| Crystal | Symmetry | System | Theory | Remark | Result | measured |
|---|---|---|---|---|---|---|
| beta-MnO₂ | P4₂/mnm | - | DFT (PBEsol) | not the ground state | maximum local spin moment 2.667 Bohr magnetons | ordered moment 2.34 μB (rutile, for Mn, neutron scattering) |
| manganese selenide MnSe | I4̄m2 | +1% biaxial strain in the (110) plane | DFT (PBE) | - | maximum local spin moment 4.023 Bohr magnetons; strain energy per atom 0.533 meV/atom; mean in-plane stress σ∥ (positive = tensile) 0.391 GPa | - |